{"formula": "Fe1 Pb2", "sg": "P4₂/mnm", "xc": "r²SCAN", "remark": "not the ground state; without LO-TO splitting", "highest optical phonon frequency at Γ [1/cm]": 216}
{"formula": "ilmenite-type NaNbO3", "sg": "R-3", "xc": "PBEsol", "remark": "without LO-TO splitting", "highest optical phonon frequency at Γ [1/cm]": 778}
{"formula": "Fr1 I2 K1", "sg": "R3̄m", "xc": "vdW-DF2", "remark": "without LO-TO splitting", "highest optical phonon frequency at Γ [1/cm]": 103}
{"formula": "Ag4In3GaO8", "sg": "P-3m1", "xc": "PET-MAD-S 1.6 (machine-learned potential)", "remark": "without LO-TO splitting", "highest optical phonon frequency at Γ [1/cm]": 643}
{"formula": "Ba1 Br3 Cs1", "sg": "Pnma", "case": "with the lattice vectors of CsPbBr₃", "xc": "HSE06", "remark": "without LO-TO splitting", "highest optical phonon frequency at Γ [1/cm]": 159}
{"formula": "Ag1 Ni3", "sg": "Pm3̄m", "xc": "SevenNet-0 (machine-learned potential)", "remark": "without LO-TO splitting", "highest optical phonon frequency at Γ [1/cm]": 204}
{"formula": "Ag1 Ga2 Na1 Te4", "sg": "I4̄", "case": "-1.5% (001) biaxial strain", "xc": "r²SCAN", "remark": "without LO-TO splitting", "highest optical phonon frequency at Γ [1/cm]": 205}
{"formula": "Si1 Ta2", "sg": "I4/mcm", "case": "-1.2% (110) biaxial strain", "xc": "HSE06", "remark": "without LO-TO splitting", "highest optical phonon frequency at Γ [1/cm]": 462}
{"formula": "H4 Te1 Y2", "sg": "R3̄m", "xc": "LDA", "remark": "without LO-TO splitting", "highest optical phonon frequency at Γ [1/cm]": 1181}
{"formula": "AgCu", "sg": "P63/mmc", "xc": "r²SCAN", "remark": "without LO-TO splitting", "highest optical phonon frequency at Γ [1/cm]": 272}
{"formula": "Br1 F2 K1", "sg": "P6₃/mmc", "xc": "r2SCAN+D3(BJ)", "remark": "without LO-TO splitting", "highest optical phonon frequency at Γ [1/cm]": 513}
{"formula": "Hg4 S5 Zn1", "sg": "I4̄m2", "case": "under uniaxial strain of -0.5% in the [100] direction", "xc": "PBEsol", "remark": "without LO-TO splitting", "highest optical phonon frequency at Γ [1/cm]": 282}
{"formula": "Ca1 Cd1 O1 S1", "sg": "P6₃mc", "case": "with the lattice vectors of CaCdOSe", "xc": "PBEsol", "remark": "without LO-TO splitting", "highest optical phonon frequency at Γ [1/cm]": 504}
{"formula": "Cu3N", "sg": "Pm-3m", "case": "+1.5% uniaxial strain along [111]", "xc": "AM05", "remark": "without LO-TO splitting", "highest optical phonon frequency at Γ [1/cm]": 672, "measured": "Cu3N (cubic anti-ReO3, Pm-3m): highest zone-centre phonon = 629.1 cm⁻¹ (film, FTIR reflectivity and transmissivity)"}
{"formula": "Ti4Al3", "sg": "P6/mmm", "xc": "MACE-MPA-0 (machine-learned potential)", "remark": "without LO-TO splitting", "highest optical phonon frequency at Γ [1/cm]": 414}
{"formula": "Nb2 Si6 Ti1", "sg": "C222", "xc": "PET-MAD-S 1.6 (machine-learned potential)", "remark": "without LO-TO splitting", "highest optical phonon frequency at Γ [1/cm]": 383}